[PBE0@PBE] GaAlAs2, (11-20) film, about 10 Å thick ({110} on the underlying cubic axes): electron affinity = 3.79 eV
[GGA-PBE] Cu3TaSe3S (R3m): energy of mixing from Cu3TaS4 and Cu3TaSe4 in the P-43m structure = -2.274 meV/atom
[GGA-PBEsol] BaPbS₂ (R3̄m): mean electron mass = 0.27 m_e
[HSE] ordered AlAs₀.₅P₀.₅ (P4̄m2) (remark: doubtful: it includes the strain energy of another functional's geometry): energy of mixing from AlAs and AlP in the F-43m structure = 8.937 meV/atom
[r²SCAN] Pt₇PdGeSi₇ (Pm), neutral Pt vacancy (site 1 of 7), 32-atom cell, from the pure elements (remark: doubtful: it includes the strain energy of another functional's geometry): defect formation energy = 1.97 eV
[MACE-MPA-0 (machine-learned potential)] FeCo₃ (Pmmm), (110) slab, 8.0 Å film: surface energy = 2.14 J/m2
[GGA-PBEsol] MnBi (P6₃/mmc), (112̄0) slab, 8.3 Å film (remark: doubtful: it includes the strain energy of another functional's geometry): surface energy = 1.02 J/m2
[r²SCAN] In2Ga2AsN3 (Pm): density of states within about 0.4 eV of the Fermi level = 0.102 states/eV per atom
[GGA-PBE] In₃Al₂As₂Sb₃ (Imm2) (remark: without LO-TO splitting): top optical phonon = 316 cm-1
[GGA-PBEsol] Cu₂Ga₂S₃Se (C2), neutral Cu antisite on the Ga site, 32-atom cell (remark: doubtful): calculated widest gap near the Fermi level = 0.568 eV, calculated gap between filled and empty levels = 0.000 eV; vs experiment: undoped CuGaS1.5Se0.5 (alloy, I-42d): band gap 2.29 eV (experimental value quoted from Samanta)
[r²SCAN] HfZrS3Te (Cm), sheet, 1 layer: ionization energy = 5.23 eV
[r²SCAN+rVV10] PdTeSe (P3m1), (11-20) surface, 3.9 Å film (remark: doubtful: it includes the strain energy of another functional's geometry): surface energy = 0.55 J/m2
[MACE-MPA-0+D3(BJ) (machine-learned potential)] ordered Ga₀.₈Al₀.₂P (I4̄m2) (remark: without LO-TO splitting): top optical phonon = 446 cm-1
[HSE06@PBE] Ge₄SSeTe₂ (Pm), sheet, 1 layer (remark: doubtful): electron affinity = 3.57 eV
[GGA-PBE] CrF₃ (R3̄c): largest spin moment on one atom = 2.406 μB; vs experiment: ordered moment 3 μB (rhombohedral VF3 type, for Cr, neutron diffraction)
[rVV10] Ge₂SbGaTeSe₄ (P3m1): volume = 25.9 Å³/atom
[HSE06@PBE] 3C-SiC, (110) slab, 13.9 Å film, hydrogen-capped: calculated band gap = 2.60 eV; vs experiment: bulk SiC (3C, F-43m): band gap 2.23 eV (300 K)
[GGA-PBEsol] GeSi₁₄C (P3m1), As substitutional on Ge, 1 in 4: density of states within about 0.4 eV of the Fermi level = 0.101 states/eV per atom
[GGA-PBEsol] Y₂ScAlGa₄N₈ (C2/m): energy of formation = -0.88 eV/atom
[GGA-PBE] BN (P6̄m2), sheet, 1 layer: ionization energy = 5.82 eV
[GGA-PBEsol] NiSi2 (I4/mcm): density of states within about 0.2 eV of the Fermi level = 0.301 states/eV per atom
[GGA-PBE] Pb₂SnS₂Te (P3m1): lattice constant a = 4.335 Å, lattice constant c = 10.73 Å
[r²SCAN] TiWCo6 (P4/mmm): density of states within about 0.4 eV of the Fermi level = 0.821 states/eV per atom
[PBEsol+D3] ordered InSe₀.₇₅S₀.₂₅ (C2/m): calculated band gap = 0.40 eV